compound	space group	functional	volume [Å^3/atom]	experiment
CoTiO3	R-3	r²SCAN	10.2	volume 10.31 Å³/atom (diffraction)
La3CSb	P4/mbm	r²SCAN	27.9	-
Cu₂CdGeSe₃S	Cm	HSE	22.5	-
La₁₂TaSb₃O₂₈	C2/m	r²SCANh	14.9	-